{"compound": "ZnPS3", "space_group": "R-3", "measured": "ZnPS3 (C2/m): optical gap = 3.4 eV", "method": "HSE06+D3(BJ)", "theoretical widest DOS gap near the Fermi level E_F [eV]": 3.324, "theoretical occupied-unoccupied gap [eV]": 3.324}
{"compound": "Pb7S2Se2Te3", "space_group": "#12", "method": "r2SCANh", "theoretical widest DOS gap near the Fermi level E_F [eV]": 1.132, "theoretical occupied-unoccupied gap [eV]": 1.132}
{"compound": "BCuSSe", "space_group": "#24", "method": "AM05", "theoretical widest DOS gap near the Fermi level E_F [eV]": 1.552, "theoretical occupied-unoccupied gap [eV]": 1.552}
{"compound": "FrHgLiS2", "space_group": "#119", "system": "In atom occupying a Hg lattice site (In_Hg), 20% In", "method": "TM", "theoretical widest DOS gap near the Fermi level E_F [eV]": 1.287, "theoretical occupied-unoccupied gap [eV]": 0.000}
{"compound": "CuC3NH4I", "system": "sheet", "method": "DFT-PBEsol", "theoretical widest DOS gap near the Fermi level E_F [eV]": 0.906, "theoretical occupied-unoccupied gap [eV]": 0.906}
{"compound": "In2S5", "space_group": "#9", "system": "neutral S interstitial (S_i), 28-atom cell", "method": "DFT-HSE06", "remark": "doubtful: this method may have relaxed the cell to another structure than the given one", "theoretical widest DOS gap near the Fermi level E_F [eV]": 2.037, "theoretical occupied-unoccupied gap [eV]": 2.037}
{"compound": "BFKO4P", "space_group": "#9", "method": "DD-RSH-CAM", "theoretical widest DOS gap near the Fermi level E_F [eV]": 11.51, "theoretical occupied-unoccupied gap [eV]": 11.51}
{"compound": "AlAsCa2Ge", "space_group": "#2", "method": "DFT-HSE06", "theoretical widest DOS gap near the Fermi level E_F [eV]": 0.333, "theoretical occupied-unoccupied gap [eV]": 0.333}
{"compound": "thortveitite-type O7Sc2Si2", "system": "Pb atom occupying a Si lattice site (Pb_Si), 1 in 6", "method": "DFT-HSE06", "theoretical widest DOS gap near the Fermi level E_F [eV]": 4.582, "theoretical occupied-unoccupied gap [eV]": 4.582}
{"compound": "BrSSb", "space_group": "#62", "system": "neutral Sb-on-S antisite (Sb_S), 24-atom cell", "measured": "undoped BrSSb (Pnma): band gap = 2.2 eV (single crystal, photoconductivity spectrum)", "method": "HSE06+D3(BJ)", "theoretical widest DOS gap near the Fermi level E_F [eV]": 1.386, "theoretical occupied-unoccupied gap [eV]": 0.000}
{"compound": "ordered K0.5Na0.5MgP", "space_group": "#99", "method": "r2SCAN+D4", "theoretical widest DOS gap near the Fermi level E_F [eV]": 2.044, "theoretical occupied-unoccupied gap [eV]": 2.044}
{"compound": "As2Ba2Ca2O", "space_group": "#139", "method": "PBE0-1/3", "theoretical widest DOS gap near the Fermi level E_F [eV]": 2.178, "theoretical occupied-unoccupied gap [eV]": 2.178}
{"compound": "plumboselite (Pb3SeO5)", "space_group": "Cmc21", "system": "Sb substituting for Se, 1 in 4", "method": "DFT-HSE06", "theoretical widest DOS gap near the Fermi level E_F [eV]": 2.413, "theoretical occupied-unoccupied gap [eV]": 0.907, "net spin magnetization integrated over the cell [μ_B]": 1, "highest spin moment of any atom [μ_B]": 0.214}
{"compound": "MnNa2NiO4", "space_group": "#10", "system": "neutral Mn-on-Ni antisite (Mn_Ni), 32-atom cell", "method": "PBEsol+U", "theoretical widest DOS gap near the Fermi level E_F [eV]": 0.336, "theoretical occupied-unoccupied gap [eV]": 0.000}
{"compound": "CaTi2O4-type Al2MgO4", "system": "P atom occupying a Mg lattice site (P_Mg), 25% P", "method": "WC", "remark": "doubtful", "theoretical widest DOS gap near the Fermi level E_F [eV]": 2.293}
{"compound": "cubic double perovskite AlNbO6Sr2", "method": "r2SCANh", "theoretical widest DOS gap near the Fermi level E_F [eV]": 4.298, "theoretical occupied-unoccupied gap [eV]": 4.298}
{"compound": "Ag3I4Li", "space_group": "#121", "method": "DFT-HSE06", "theoretical widest DOS gap near the Fermi level E_F [eV]": 3.089, "theoretical occupied-unoccupied gap [eV]": 3.089}
{"compound": "Ba3O9SnTi2", "space_group": "#164", "method": "DFT-HSE06", "theoretical widest DOS gap near the Fermi level E_F [eV]": 4.029, "theoretical occupied-unoccupied gap [eV]": 4.029}
{"compound": "PbSb2O6-type MnO6Sb2", "measured": "MnO6Sb2 (P321): band gap = 1.78 eV (nanostructure, photoacoustic spectroscopy)", "method": "PBEsol+SOC", "remark": "doubtful", "theoretical widest DOS gap near the Fermi level E_F [eV]": 0.372}
{"compound": "AgBa2IO6", "space_group": "#148", "system": "neutral Ag-on-I antisite (Ag_I), 40-atom cell", "method": "DFT-HSE06", "remark": "doubtful: the moment doesn't fit the electron count, so bands are partly filled on this k-mesh", "theoretical widest DOS gap near the Fermi level E_F [eV]": 0.269, "theoretical occupied-unoccupied gap [eV]": 0.000, "net spin magnetization integrated over the cell [μ_B]": 1, "highest spin moment of any atom [μ_B]": 0.196}
{"compound": "BaLa2O4", "space_group": "Fd-3m", "system": "Sr substituting for Ba, 1 in 4", "method": "GW (G₀W₀@r2SCAN)", "theoretical widest DOS gap near the Fermi level E_F [eV]": 4.835, "theoretical occupied-unoccupied gap [eV]": 4.835}
{"compound": "Bi4Sb2Se3Te6", "space_group": "#156", "method": "HSE06+D3(BJ)", "theoretical widest DOS gap near the Fermi level E_F [eV]": 0.665, "theoretical occupied-unoccupied gap [eV]": 0.665}
{"compound": "TaNbO5", "space_group": "Cc", "method": "DFT-HSE06", "theoretical widest DOS gap near the Fermi level E_F [eV]": 4.395, "theoretical occupied-unoccupied gap [eV]": 4.395}
{"compound": "GaIn2N6Sc3", "space_group": "#38", "method": "DFT-HSE06", "theoretical widest DOS gap near the Fermi level E_F [eV]": 2.007, "theoretical occupied-unoccupied gap [eV]": 2.007}
{"compound": "Fr2NaTlCl6", "space_group": "Fm-3m", "system": "Hg substituting for Na, 1 in 4", "method": "rev-vdW-DF2", "theoretical widest DOS gap near the Fermi level E_F [eV]": 1.054, "theoretical occupied-unoccupied gap [eV]": 0.000}
{"compound": "ordered Ge0.6Si0.4", "space_group": "#44", "measured": "Ge0.6Si0.4 (alloy, amorphous): optical gap = 1.41 eV (film, hydrogenated alloy)", "method": "DFT (LDA)", "theoretical widest DOS gap near the Fermi level E_F [eV]": 0.343, "theoretical occupied-unoccupied gap [eV]": 0.343}
{"compound": "Rb2YScSe4", "space_group": "P2/m", "system": "Zr substituting for Sc, 1 in 4", "method": "DFT-HSE06", "theoretical widest DOS gap near the Fermi level E_F [eV]": 1.651, "theoretical occupied-unoccupied gap [eV]": 0.580, "net spin magnetization integrated over the cell [μ_B]": 1, "highest spin moment of any atom [μ_B]": 0.548}
{"compound": "Mg2O4Si", "space_group": "#164", "system": "Hf atom occupying a Mg lattice site (Hf_Mg) (site 2 of 2), 1 in 12", "measured": "undoped Mg2O4Si (forsterite, Pnma): band gap = 8.4 eV (single crystal)", "method": "HSEsol", "theoretical widest DOS gap near the Fermi level E_F [eV]": 5.592, "theoretical occupied-unoccupied gap [eV]": 0.922}
{"compound": "MgSiO3 post-perovskite", "space_group": "Cmcm", "system": "Re substituting for Mg, 25% Re", "measured": "undoped MgSiO3 (enstatite, Pbca): band gap = 8.8 eV (300 K, normal-incidence specular reflectance)", "method": "DD-PBE0", "theoretical widest DOS gap near the Fermi level E_F [eV]": 3.904, "theoretical occupied-unoccupied gap [eV]": 3.904, "net spin magnetization integrated over the cell [μ_B]": 1, "highest spin moment of any atom [μ_B]": 0.563}
{"compound": "Mg2Sc3GaO8", "space_group": "Cm", "system": "neutral Sc vacancy (site 3 of 3), 28-atom cell", "method": "HISS", "theoretical widest DOS gap near the Fermi level E_F [eV]": 2.313, "theoretical occupied-unoccupied gap [eV]": 0.448, "net spin magnetization integrated over the cell [μ_B]": 3, "highest spin moment of any atom [μ_B]": 0.710}
{"compound": "ordered Mg0.125Zn0.875S0.5Se0.5", "space_group": "#1", "method": "M06-2X", "theoretical widest DOS gap near the Fermi level E_F [eV]": 5.501, "theoretical occupied-unoccupied gap [eV]": 5.501}
{"compound": "Rb2KTlI4", "space_group": "P2/m", "system": "neutral I vacancy (next to 1 K, 3 Rb and 2 Tl), 32-atom cell", "method": "DFT (LDA)", "theoretical widest DOS gap near the Fermi level E_F [eV]": 2.518, "theoretical occupied-unoccupied gap [eV]": 0.320}